At the LDA level, rock-salt YS [Fm-3m] shows a compression modulus of 114 GPa. In the lab, it shows a bulk modulus of 93 GPa.

According to revPBE+D3(BJ), InAgRb₂Cl₆ double perovskite has a cell volume per atom of 28.6 Å³/atom.

According to MACE-MPA-0+D3(BJ) (machine-learned potential), Al₄NPAs₂ [I4̄, tetragonal] has a compression modulus of 109 GPa.

At the SevenNet-0 (machine-learned potential) level, CaZn5 [P6/mmm] shows a cell volume per atom of 17.9 Å³/atom.

At the PET-OMat-S (machine-learned potential) level, Re₈Ti₃Zr [P3m1, trigonal] (shear strain of +4.5% between the [112̄0] and [11̄00] directions) shows an E_strained − E_unstrained of 6.603 meV per atom and a shearing stress (τ) of 2.801 GPa.

At the PBE level, NiPdSi₂ [Pmn2₁, orthorhombic] (biaxially strained by +1% in the (100) plane) shows an a-axis length of 3.363 Å, a lattice parameter b of 5.494 Å, a unit-cell edge length c of 5.985 Å, a D_calc of 6.646 g/cc, a mean distance to the closest neighbouring atom of 2.363 Å and a minimum first-shell distance around Si of 2.361 Å.

At the PBE level, Mg2BiBr [R-3m] shows a cell volume per atom of 28.4 Å³/atom.

At the r2SCAN level, Ca2Pb [Fm-3m] shows a heat of formation of -0.70 eV per atom. When Ca2Pb (Pnma) is measured, the formation enthalpy is -215.6 kJ/mol.

At the r2SCAN level, Cd₄S₃Se [Pm, monoclinic] shows a lowest optical phonon frequency at Γ (imaginary shown as negative) of 35.43 1/cm, a ⟨ε∞⟩ of 5.657 and a polarization-averaged long-wavelength refractive index of 2.378. In experiments on CdSe0.25S0.75 (alloy, P63mc), the refractive index is 2.32 (film, transmission).

According to WC, Au₂O₃F [R3̄m, rhombohedral] has a cell volume per atom of 15.9 Å³/atom.

According to LDA, K₃Cl₂I [P6̄m2, hexagonal] (at a pressure of 8 GPa) has a conduction-band effective mass of 0.43 mₑ.

According to MACE-MPA-0 (machine-learned potential), TiPbSr₂O₆ [P4/mmm, tetragonal] (remark: without LO-TO splitting) has a highest phonon wavenumber at q = 0 (without LO–TO splitting) of 721 1/cm.

According to PBEsol, In₂Ag₂CsAs₃ [P4̄m2, tetragonal] (biaxially strained by +1.5% in the (001) plane) has an a-axis length of 4.480 Å, a unit-cell edge length c of 10.54 Å, a D_calc of 6.305 g/cc, a mean distance to the closest neighbouring atom of 2.796 Å, a minimum first-shell distance around In of 2.743 Å and a distance from In to its farthest first-shell neighbor of 3.182 Å.

According to HSE06, TaSbO₅ [Cmmm, orthorhombic] has a calculated bandgap of 2.25 eV.

According to LDA, NbZrN₂ [P3m1, trigonal] has a D_calc of 6.443 g/cc, a mean distance to the closest neighbouring atom of 2.024 Å, an a-axis length of 3.283 Å, a unit-cell edge length c of 5.857 Å and an average Zr-site bond length (4 nearest neighbors) of 2.106 Å.

According to r2SCAN+SOC, InAgBa₆ [P6̄m2, hexagonal] (at a pressure of 1.5 GPa) has an average DOS within approximately ±0.2 eV of the Fermi level of 1.241 states/eV per atom.

According to PBE, Mo₃WTe₈ [Imm2, orthorhombic] (remark: doubtful: it includes the strain energy of another functional's geometry) has a heat of formation of -0.17 eV per atom.

At the LAK level, CrTaN₂ [P6̄, hexagonal] shows a magnetic moment per atom of 0.40 Bohr magnetons per atom.

According to PBE, SnSi₇C₈ [R3m, rhombohedral] (biaxially strained by -1% in the (0001) plane) has a cell volume per atom of 11.0 Å³/atom.

At the PBEsol level, Zr₂SrBaO₆ [P4/mmm, tetragonal] shows a cell volume per atom of 14.4 Å³/atom.

According to PBE, InNbO4 [Cmc21] has a D_calc of 5.552 g/cc, a mean distance to the closest neighbouring atom of 1.951 Å, an a-axis length of 3.577 Å, a lattice parameter b of 17.32 Å, a unit-cell edge length c of 5.246 Å and an average In-site bond length (7 nearest neighbors) of 2.376 Å.

According to MACE-MPA-0 (machine-learned potential), hexagonal molybdenum phosphide (at a pressure of 10 GPa) has a cell volume per atom of 13.7 Å³/atom. When MoP (P-6m2) at ambient pressure is measured, the volume is 14.35 Å³/atom (diffraction).

According to MACE-MPA-0 (machine-learned potential), zinc-blende indium phosphide [F4̄3m, cubic] has an isotropic shear modulus μ (Hill approximation) of 28.54 GPa, a Young's modulus (Voigt–Reuss–Hill average) of 75.22 GPa, a C11 of 92.91 GPa, a C12 of 56.73 GPa, a C44 of 38.74 GPa and a Voigt-Reuss-Hill Poisson ratio ν_VRH of 0.318. When it is measured, the shear modulus is 34 GPa, the Young's modulus is 89 GPa, the C11 is 102.2 GPa (zinc blende, 300 K), the C12 is 57.6 GPa (single crystal, 298 K), the C44 is 46 GPa and the Poisson's ratio is 0.36.

At the PBEsol level, cubic zirconium nitride (biaxially strained by +2.4% in the (001) plane) shows a cell volume per atom of 12.3 Å³/atom. Measurements on unstrained ZrN (Fm-3m) find a volume of 11.99 Å³/atom (diffraction).

According to WC, WCrN₂ [P3m1, trigonal] (ordered P3m1 structure with 6% unlike-atom pairs) has a calculated bandgap of 0.00 eV.

According to HSE06@PBE, AlGaAsSb [P3m1, trigonal] (at a pressure of 0.5 GPa) has a calculated bandgap of 0.90 eV.

At the LDA level, Sn₂Cs₂Cl₃Br₃ [P4mm, tetragonal] (biaxially strained by -0.8% in the (110) plane) shows a calculated bandgap of 0.60 eV. Experiment gives unstrained CsSnCl1.5Br1.5 (alloy, Pm-3m) a band gap of 2.26 eV (diffuse reflectance).

At the PBE level, Ge₅C [P3m1, trigonal] (remark: doubtful) shows an average DOS within approximately ±0.2 eV of the Fermi level of 0.073 states/eV per atom.

At the SevenNet-0 (machine-learned potential) level, AlYN₂ [P4/mmm, tetragonal] shows a lowest optical phonon frequency at Γ (imaginary shown as negative) of -349.2 1/cm.

At the r2SCAN level, cubic titanium carbide (+2% axial strain in the [001] direction) shows an average DOS within approximately ±0.2 eV of the Fermi level of 0.129 states/eV per atom, an E_strained − E_unstrained of 5.477 meV per atom and a σ_uniaxial (tensile > 0) of 8.508 GPa.

According to MS2, ZrHfS₂Se₂ [P3̄m1, trigonal] has a calculated bandgap of 0.26 eV.

At the PBE level, Ga₅PAs₄ [R3m, rhombohedral] shows a cell volume per atom of 23.2 Å³/atom.